Q: What does r2SCAN+rVV10 give for C$_{12}$H$_{8}$O$_{2}$ [No. 14]?
A: The atomic volume is 9 Å³/atom.
Experiment gives it a volume of 9.69 Å³/atom (100 K, diffraction).

Q: What does DFT-r2SCAN give for LaHCl$_{2}$ [No. 194]?
A: The r2SCAN-calculated gap in the absence of spin-orbit effects is 4.64 eV.

Q: What does DFT-r2SCAN give for Ba2AcIrO6 [C2/m]?
A: The energy separation to the next valence band of the same spin is 0.36 eV.

Q: What does r2SCAN+SOC give for spinel cadmium chromium selenide [No. 227]?
A: The Cr orbital moment for magnetization along the a axis is -0.005 Bohr magnetons and the Se orbital moment for magnetization along the a axis is 0.003 Bohr magnetons.

Task: estimate the DFT-r2SCAN result for NiPt$_{2}$Au [No. 166].
Answer: Fermi-level density of states 0.53 per eV per atom

Q: What does r2SCAN+rVV10 give for BiPaTe$_{4}$ [No. 10]?
A: The effective mass of electrons along the crystallographic a axis is 2.4 m_0, the conduction-band effective mass along b is 3.9 m_0 and the effective electron mass along c* is 42 m_0.

Task: estimate the DFT-r2SCAN result for IrCuSn$_{2}$ [No. 164].
Answer: average Bader volume of Ir 22.4 Å³, average Bader volume of Cu 14.3 Å³ and average Bader volume of Sn 20.0 Å³

Q: What does DFT-r2SCAN give for Ta$_{2}$Ga [No. 140]?
A: The density of states at the Fermi energy including spin-orbit interaction is 0.51 per eV per atom.

Task: estimate the DFT-r2SCAN result for La3Th2UN6 [C2/m].
Answer: d$_{NN}$(U–N) 2.32 Å, d$_{NN}$(Th–N) 2.52 Å and d$_{NN}$(La–N) 2.67 Å

Q: What does DFT-r2SCAN give for SrCu$_{2}$O$_{3}$ [No. 65]?
A: The conduction-band effective mass is 3.10 m_0.

Q: What does DFT-r2SCAN give for TaRh$_{2}$Ir$_{8}$ [No. 12]?
A: The average Bader volume of Ta is 10.8 Å³, the average Bader volume of Rh is 13.2 Å³ and the average Bader volume of Ir is 15.1 Å³.

Q: What does DFT-r2SCAN give for ScPdPtAl [No. 216]?
A: The Sc 3d orbital occupancy per atom is 1.8, the mean energy of the filled scandium 3d states measured from the Fermi level is -3.09 eV, the Pd 4d orbital occupancy per atom is 9.3, the mean energy of the filled palladium 4d states measured from the Fermi level is -3.66 eV, the Pt 5d orbital occupancy per atom is 9.0 and the mean energy of the filled platinum 5d states measured from the Fermi level is -3.95 eV.

Task: estimate the r2SCAN+rVV10 result for KIrCl6 [F-43m].
Answer: Fermi-level density of states 0.63 per eV per atom

Q: What does r2SCAN+rVV10 give for Pu$_{2}$NiSb$_{4}$ [No. 115]?
A: The Fermi-level density of states is 0.52 per eV per atom.

Q: What does DFT-r2SCAN give for BaCu$_{6}$Si$_{2}$ [No. 123]?
A: The interband ε$_{2}$ at 3 eV is 6.1 and the interband ε$_{2}$ at 5 eV is 6.2.

Task: estimate the DFT-r2SCAN result for Ca2Ni6P3 [P-62m].
Answer: CIE 1976 lightness 81, CIE a* -1, color parameter b* -1 and C* (CIELAB color) 2